Calculated properties

- Ca3GeS (space group Imma, No. 74), -4.5% uniaxial strain along [010]: PET-OMat-S+D3(BJ) (machine-learned potential) volume 26.9 Å³/atom
- RhRu7 (space group Amm2, No. 38): MACE-MPA-0 (machine-learned potential) volume 13.9 Å³/atom
- NbAs2 (space group C2/m), started as C2: AM05 volume 17.8 Å³/atom [experiment: volume 18.01 Å³/atom (295 K, diffraction)]
- CHfNZr (space group P-6m2, No. 187), -1% biaxial strain in the (0001) plane: MACE-MPA-0 (machine-learned potential) volume 12.3 Å³/atom
- rocksalt FNa, +1% uniaxial strain along [110]: LDA volume 11.5 Å³/atom [experiment: unstrained FNa (Fm-3m): volume 12.44 Å³/atom (303 K, diffraction)]
- AlMn2Sb (space group P21, No. 4): PBE volume 15.2 Å³/atom
- FeMnNi9Pt (space group P4mm, No. 99), -1.6% biaxial strain in the (110) plane: MACE-MPA-0 (machine-learned potential) volume 11.4 Å³/atom
- BiInTe2Zr2 (space group P-4m2, No. 115): MACE-MPA-0 (machine-learned potential) volume 25.3 Å³/atom